Compound; Space group; Case; Theory; Result; experiment
Li2TiN2; P-3m1; H_i⁰, 45-atom simulation cell; r²SCAN+SOC; "net spin moment of the cell 1 μB; largest spin moment on one atom 0.225 μB; largest orbital moment on one atom, in size 0.001 μB"; -
SrGa4O7; C2/c; -; r²SCAN; "lattice constant a 13.53 Å; lattice constant b 9.242 Å; lattice constant c 5.727 Å; β of the conventional cell 105.8 °"; a = 13.462, b = 9.22, c = 5.708 Å (powder XRD, on the paper's own axes)